With r²SCAN, we obtain for YScAlN3 (space group P3m1) (uniaxially strained by -0.8% along [1-100]) a lattice parameter a of 3.177 Å, a length of lattice vector c of 7.767 Å, a density of 4.933 g/cm3, a mean distance to the closest neighbouring atom of 2.202 Å, a shortest Al–neighbor distance in the first coordination shell of 2.123 Å and a longest Al bond length in the first coordination shell of 2.171 Å.
With r²SCAN, we obtain for GeC (germanium carbide) (space group P-6m2) a lattice parameter a of 3.220 Å, a length of lattice vector c of 10.82 Å, a density of 5.784 g/cm3, a mean distance to the closest neighbouring atom of 1.885 Å, a shortest C–neighbor distance in the first coordination shell of 1.613 Å and a longest C bond length in the first coordination shell of 1.980 Å.
Calculations on Sr4N2BrI (space group R-3m) with r²SCAN yield a lattice parameter a of 3.975 Å, a length of lattice vector c of 45.22 Å, a density of 4.712 g/cm3 and a mean distance to the closest neighbouring atom of 2.825 Å.
Calculations on Sc6NiRu2Ir3 (space group C2/m) with r²SCAN yield a lattice parameter a of 9.018 Å, a lattice parameter b of 6.418 Å, a length of lattice vector c of 7.133 Å, a density of 9.398 g/cm3, a mean distance to the closest neighbouring atom of 2.760 Å and an angle β between the conventional lattice vectors a and c of 108.6 °.
Measurements on unstrained SnS (herzenbergite, Pnma) find a density of 5.22 g/cm³. With r2SCAN+rVV10, we obtain for SnS (space group P3m1) (+0.75% biaxial strain in the (0001) plane) a lattice parameter a of 3.781 Å, a density of 4.501 g/cm3, a mean distance to the closest neighbouring atom of 2.625 Å, a shortest Sn–neighbor distance in the first coordination shell of 2.625 Å, a longest Sn bond length in the first coordination shell of 2.625 Å and a lattice strain Δd/d0 of the (0001) planes of -0.917 %.
In the lab, unstrained MgSe (phase not stated) shows a density of 4.21 g/cm³. Calculations on MgSe (magnesium selenide) (space group R3m) (uniaxially strained by +2% along [1-100]) with r²SCAN yield a lattice parameter a of 4.271 Å, a length of lattice vector c of 30.59 Å, a density of 3.240 g/cm3, a mean distance to the closest neighbouring atom of 2.578 Å, a shortest Se–neighbor distance in the first coordination shell of 2.577 Å and a longest Se bond length in the first coordination shell of 2.591 Å.
When V2O5 (C2/c) is measured, a = 11.964, b = 4.699, c = 5.325 Å (powder, on the paper's own axes). When unstrained V2O5 (Pmmn) is measured, the density is 3.32 g/cm³ (293 K). With r²SCAN, we obtain for B-V2O5 (space group C2/c) (+1.5% biaxial strain in the (010) plane) a lattice parameter a of 12.03 Å, a lattice parameter b of 4.594 Å, a length of lattice vector c of 5.423 Å, a density of 4.152 g/cm3, a mean distance to the closest neighbouring atom of 1.689 Å and a shortest O–neighbor distance in the first coordination shell of 1.628 Å.
Measurements on Ta2O5 (C2/c) find a = 12.785, b = 4.854, c = 5.528 Å (X-ray powder diffraction, on the paper's own axes). Measurements on Ta2O5 (rhombic) at ambient pressure find a density of 8.2 g/cm³. With r²SCAN, we obtain for B-Ta2O5 (space group C2/c) (at 9 GPa) a lattice parameter a of 12.65 Å, a lattice parameter b of 4.772 Å, a length of lattice vector c of 5.430 Å, a density of 9.316 g/cm3, a mean distance to the closest neighbouring atom of 1.882 Å and a shortest Ta–neighbor distance in the first coordination shell of 1.833 Å.
Calculations on MgFePt2 (space group P4/mmm) with r²SCAN yield a lattice parameter a of 2.853 Å, a length of lattice vector c of 7.231 Å, a density of 13.27 g/cm3, a mean distance to the closest neighbouring atom of 2.682 Å and an average distance between Fe and its 12 nearest neighbours of 2.721 Å.
With HSE06, we obtain for Be2Sn2PAs3 (space group C2) (+1.5% (001) biaxial strain) a lattice parameter a of 12.63 Å, a lattice parameter b of 5.633 Å, a length of lattice vector c of 5.508 Å, a density of 4.841 g/cm3, a mean distance to the closest neighbouring atom of 2.323 Å and a shortest Be–neighbor distance in the first coordination shell of 2.215 Å.
When LuTaO4 (M'-type fergusonite, P2/a, P2/c) is measured, a = 5.237, b = 5.424, c = 5.058 Å (ceramic, P2/a setting, powder XRD, on the paper's own axes). When unstrained LuTaO4 (phase not stated) is measured, the density is 9.75 g/cm³. Calculations on M'-lutetium tantalate (space group P2/c) (-1.2% (100) biaxial strain) with r²SCAN yield a lattice parameter a of 5.090 Å, a lattice parameter b of 5.361 Å, a length of lattice vector c of 5.170 Å, a density of 9.938 g/cm3, a mean distance to the closest neighbouring atom of 1.962 Å and a shortest Ta–neighbor distance in the first coordination shell of 1.867 Å.
Experiment gives SrCuO2 (orthorhombic, zigzag Cu-O chains, Cmcm) a = 3.574, b = 16.332, c = 3.911 Å (powder X-ray diffraction, on the paper's own axes). Experiment gives unstrained SrCuO2 (Cmcm) a density of 5.32 g/cm³ (single crystal, X-ray density). With r²SCAN, we obtain for orthorhombic SrCuO2 (-1% (010) biaxial strain) a lattice parameter a of 3.561 Å, a lattice parameter b of 16.23 Å, a length of lattice vector c of 3.892 Å, a density of 5.409 g/cm3, a mean distance to the closest neighbouring atom of 2.045 Å and a shortest O–neighbor distance in the first coordination shell of 1.891 Å.
With HSE06, we obtain for MgHgO2 (space group R-3m) (under 8 GPa) a lattice parameter a of 3.115 Å, a length of lattice vector c of 17.92 Å, a density of 8.498 g/cm3, a shortest Mg–neighbor distance in the first coordination shell of 2.069 Å, a longest Mg bond length in the first coordination shell of 2.069 Å and a volume strain εV of -6.984 %.
When CsC2O2 (C2/m) is measured, a = 11.177, b = 7.045, c = 4.742 Å (295 K, X-ray powder diffraction, on the paper's own axes). With PBEsol, we obtain for CsC2O2 (space group C2/m) a lattice parameter a of 11.17 Å, a lattice parameter b of 7.005 Å, a length of lattice vector c of 4.769 Å, a density of 3.365 g/cm3, a mean distance to the closest neighbouring atom of 1.611 Å and an angle β between the conventional lattice vectors a and c of 91.04 °.
Calculations on InTlBi2 (space group I-42d) with r²SCAN yield a lattice parameter a of 6.834 Å, a length of lattice vector c of 13.66 Å, a density of 7.676 g/cm3 and a mean distance to the closest neighbouring atom of 2.944 Å.
Experiment gives unstrained Ge3N4 (Fd-3m) a = 8.213 Å (powder, X-ray diffraction). Experiment gives unstrained Ge3N4 (γ, spinel, Fd-3m) a density of 6.57 g/cm³. Calculations on gamma-Ge3N4 (space group Fd-3m) (-1.5% uniaxial strain along [111]) with r²SCAN yield a lattice parameter a of 8.186 Å, a density of 6.635 g/cm3, a mean distance to the closest neighbouring atom of 1.911 Å, a shortest Ge–neighbor distance in the first coordination shell of 1.871 Å, a longest Ge bond length in the first coordination shell of 1.985 Å and a mean strain normal to the load axis of 0.208 %.
Experimentally, ZnSiN2 (Pna21) has a = 5.246, b = 6.28, c = 5.022 Å (powder XRD, on the paper's own axes). With r²SCAN, we obtain for orthorhombic zinc silicon nitride a lattice parameter a of 5.235 Å, a lattice parameter b of 6.253 Å, a length of lattice vector c of 5.022 Å, a density of 4.908 g/cm3, a mean distance to the closest neighbouring atom of 1.812 Å and an average distance between Si and its 4 nearest neighbours of 1.745 Å.
As measured, HgO (P3221) has a = 3.577, c = 8.681 Å (trigonal) and a density of 11.14 g/cm³ (trigonal). With r2SCAN+D3(BJ), we obtain for HgO (space group P3221) a lattice parameter a of 3.588 Å, a length of lattice vector c of 8.761 Å and a density of 11.05 g/cm3.
Calculations on FeRh2In (space group R-3m) (-1% biaxial strain in the (0001) plane) with r²SCAN (remark: not the ground state) yield a lattice parameter a of 4.340 Å, a length of lattice vector c of 10.87 Å, a density of 10.58 g/cm3, a mean distance to the closest neighbouring atom of 2.661 Å, a shortest In–neighbor distance in the first coordination shell of 2.673 Å and a longest In bond length in the first coordination shell of 2.694 Å.
With rVV10, we obtain for CuSeO3 (copper selenite) (space group P-1) (remark: not the ground state; doubtful) a lattice parameter a of 3.835 Å.
Calculations on PdNi2InSb (space group P3m1) with r²SCAN yield a lattice parameter a of 4.200 Å, a length of lattice vector c of 5.351 Å, a density of 9.350 g/cm3, a mean distance to the closest neighbouring atom of 2.559 Å, a shortest Sb–neighbor distance in the first coordination shell of 2.433 Å and a longest Sb bond length in the first coordination shell of 2.899 Å.
Experimentally, unstrained ZnSe (stilleite, cubic, F-43m) has a density of 5.263 g/cm³ (298 K, X-ray cell volume). Calculations on ZnSe (zinc selenide) (space group R3m) (-1% (0001) biaxial strain) with HSE06 yield a lattice parameter a of 3.988 Å, a length of lattice vector c of 39.80 Å, a density of 5.246 g/cm3, a mean distance to the closest neighbouring atom of 2.454 Å, a shortest Se–neighbor distance in the first coordination shell of 2.453 Å and a longest Se bond length in the first coordination shell of 2.470 Å.
Calculations on CsRbNa2S2 (space group P4mm) with HSE06 yield a lattice parameter a of 4.764 Å, a length of lattice vector c of 7.772 Å, a density of 3.092 g/cm3 and a mean distance to the closest neighbouring atom of 3.062 Å.
With r²SCAN, we obtain for TaMnCoAl (space group F-43m) (under 3 GPa) a lattice parameter a of 5.875 Å, a density of 10.54 g/cm3, a mean distance to the closest neighbouring atom of 2.544 Å, a shortest Co–neighbor distance in the first coordination shell of 2.544 Å, a longest Co bond length in the first coordination shell of 2.544 Å and a volume strain εV of -1.270 %.